First-principles data

Experimentally, FeSb2 (marcasite, Pnnm) has a band gap of 0.03 eV (single crystal, electrical resistivity). Calculations on FeSb2 (iron diantimonide) in Pa-3 with GGA-PBEsol yield a calculated energy band gap of 0.00 eV.
With GGA-PBEsol, we obtain for beta-Zn2V2O7 in C2/m (+3% biaxial strain in the (010) plane, other dimensions held) a mean nearest-neighbour distance of 1.782 Å, a shortest Zn–neighbor distance in the first coordination shell of 2.034 Å and a maximum first-shell Zn–neighbour separation r_max of 2.377 Å.
Measurements on CrTe (P63/mmc) find a volume of 21.31 Å³/atom (diffraction). With GGA-PBE, we obtain for NiAs-type chromium monotelluride a V/N of 23.0 Å3/atom.
With rSCAN, we obtain for an atomically thin sheet of MoSnS4 a density of states within about 0.2 eV of the Fermi energy of 0.355 states/eV per atom.
Calculations on AlGa2As3 in I-4m2 with GGA-PBEsol yield a C33 of 108.1 GPa, a C44 of 53.32 GPa, a ν (Hill average) of 0.252, a Vickers hardness (empirical model) of 6.315 GPa, an aggregate compressional wave velocity V_P of 5.150 km/s and a transverse wave speed c_T in a polycrystalline solid of 2.967 km/s.
With LDA, we obtain for CsMgI3 (cesium magnesium iodide) in P6_3/mmc (using the CsMnI3 cell parameters) an effective mass of electrons of 0.54 mₑ.
With r²SCAN, we obtain for MgLi6Zn in P4/mmm an E_form of -0.05 eV per atom.
Calculations on TlAuO2 in R-3m with r2SCAN+rVV10 yield a density of states within about 0.2 eV of the Fermi energy of 0.286 states/eV per atom and a mean Fermi speed of 3.381 10⁵ m/s.